Calculated properties

With DFT-PBEsol, we obtain for Zn2CdAl2 (I4/mmm) an E_form of 0.12 eV per atom.
Calculations on CuMg4Si (No. 97) with DFT-r2SCAN (remark: doubtful: the k-mesh, or the interpolation on it, may be too coarse) yield an a of 6.621 angstrom and a unit-cell edge length c of 5.027 angstrom.
With DFT-r2SCAN, we obtain for Zn4MgSeTe4 (No. 44) (+2.4% strain applied along the [001] axis) a longest Zn bond length in the first coordination shell of 2.651 angstrom and a mean transverse strain ε_trans of -0.849 %.
With PBEsol+SOC, we obtain for VSe2 (R3m) (at 2 GPa) an electronic density of states near the Fermi level (within about 0.2 eV) of 0.525 states/eV per atom, a largest on-site spin moment of 0.768 μ_B and a largest magnitude of the atomic orbital moment μL of 0.003 μ_B.
With vdW-DF-C09, we obtain for Cu2GeSSe2 (No. 36) ((010) in-plane biaxial strain of +2.4%) a strain-induced change in total energy of 8.344 meV per atom and a mean in-plane stress σ∥ (positive = tensile) of 2.563 GPa.
Calculations on Cu2MgSiTe4 (No. 121) with DFT-PBEsol yield a Debye characteristic temperature from elastic data of 219.8 K.
Calculations on Nb3Sb (Pm-3n) (+2.4% biaxial strain in the (110) plane) with DFT-PBEsol yield a volume of 18.5 Å3/atom. In the lab, unstrained Nb3Sb (Pm-3n) shows a volume of 18.24 Å³/atom (diffraction).
With SevenNet-0 (machine-learned potential), we obtain for Be2PbZnTe4 (P3m1) an E_form of -0.34 eV per atom.